We ran HSE06 hybrid DFT on the (100) surface of Pb5S4Se in I4/mmm (8.3 Å film) and found that its calculated lowest direct bandgap is 1.747 eV.
When a free-standing 2D crystal of rhombohedral Bi2Te3 in R-3m (2 layers thick) is calculated with DFT-LDA, the calculated lowest direct bandgap is 0.589 eV. Experimentally, bulk Bi2Te3 (R-3m) has a smallest direct gap of 0.18 eV.
When a (100) slab of Na3PSe4 in P-42_1c (11.1 Å thick) is calculated with MS2, the calculated lowest direct bandgap is 2.022 eV.
When a (001) slab of CsI3 in Pnma (15.7 Å thick) is calculated with PBEsol+D3(BJ), the calculated lowest direct bandgap is 1.918 eV. In experiments on bulk CsI3 (Pnma), the band gap is 1.79 eV (single crystal).